Calculations on SnSiO4 (No. 216) with LDA yield an average electron effective mass of 0.50 m_0.
With SevenNet-0 (machine-learned potential), we obtain for Li6NBr3 (Fm-3m) (at 16 GPa) an atomic volume of 13.0 Å³ per atom. Experiment gives Li6NBr3 (Fm-3m) at ambient pressure a volume of 17.59 Å³/atom (diffraction).
Calculations on Zr2Al (I4/mcm) (+1.6% biaxial strain in the (001) plane, other dimensions held) with PBE yield a DOS within ~0.2 eV of EF of 1.131 states/eV per atom.
With PBE, we obtain for Al4As3Sb (No. 160) ((0001)-plane biaxial strain: +2%, cell clamped out of plane) a computed smallest direct gap of 0.472 eV.